| Formula | Symmetry | System | Theory | Calculated energy band gap [eV] | observed |
|---|---|---|---|---|---|
| MnCo3Ga4 | P4/mmm | +1% uniaxial strain along [001] | hybrid DFT (HSE06) | 0.0 | - |
| barium oxide | P63mc, no. 186 | - | DFT (LDA) | 2.3 | BaO (Fm-3m): band gap 3.8 eV |
| anatase titanium dioxide | I41/amd, no. 141 | ε_[100] = +1.5%, uniaxial | DD-PBE0 | 3.5 | unstrained TiO2 (anatase, I41/amd): band gap 3.2 eV (bulk value) |
| Sc3AsS2Se4 | Cm | +1.5% uniaxial strain along [010] | HSE03 | 1.3 | - |
| Zr2TaRu6Al3 | Cmmm | - | hybrid DFT (HSE06) | 0.0 | - |
| Ga2Si2O7 | C2/m, no. 12 | - | r2SCAN-L | 4.1 | - |
| monoclinic gadolinium oxide | - | - | PBEsol+SOC | 2.8 | optical gap 5.1 eV (roughly, at an unstated temperature, by electron energy-loss spectroscopy, on a thinned polycrystal) |
| InGaAl2P4 | P-4m2, no. 115 | - | r2SCANh | 2.4 | - |
| InGa6As5Sb2 | Imm2, no. 44 | pressure: 3 GPa | HSEsol | 0.7 | - |
| BaPtAl3 | I4mm, no. 107 | fixed BaPtSi3 cell | hybrid DFT (HSE06) | 0.0 | - |
| La3AlO | Pm-3m | +3.38% shear strain between [110] and [001] | hybrid DFT (HSE06) | 0.0 | - |
| MgTaCu2 | P4/mmm, no. 123 | fixed MgTaRu2 cell | hybrid DFT (HSE06) | 0.0 | - |
| FrScO2 | I-42d, no. 122 | - | DFT (r2SCAN) | 3.9 | - |
| Na2TiSe3 | Imm2 | - | optB88-vdW | 1.5 | - |
| CsCdGaCl6 | P312 | on the lattice of CsPbGaCl6 | N12-SX | 4.5 | - |
| LiScSn2O6 | R3, no. 146 | fixed LiAlSn2O6 cell | hybrid DFT (HSE06) | 5.0 | - |
| SrMg2P2O8 | R-3 | on the lattice of BaMg2P2O8 | hybrid DFT (HSE06) | 7.0 | - |
| Co3PtN | Pm-3m, no. 221 | (001)-plane biaxial strain: -1% | hybrid DFT (HSE06) | 0.0 | - |
| Sc4IrZn3 | P4/mmm, no. 123 | - | hybrid DFT (HSE06) | 0.0 | - |
| BaSrZr2O6 | P-6m2, no. 187 | - | optB86b-vdW | 3.2 | - |
| SnPb5S2Te4 | Cm, no. 8 | - | hybrid DFT (HSE06) | 1.0 | - |
| Ga2PAs | C2/m | - | DFT (r2SCAN) | 0.7 | GaP0.5As0.5 (alloy, F-43m): band gap 2.05 eV |
| In5AlN6 | P-4m2, no. 115 | - | hybrid DFT (HSE06) | 1.0 | - |
| Al2PAs | P3m1, no. 156 | (0001)-plane biaxial strain: -1.2% | DFT-PBEsol | 1.5 | - |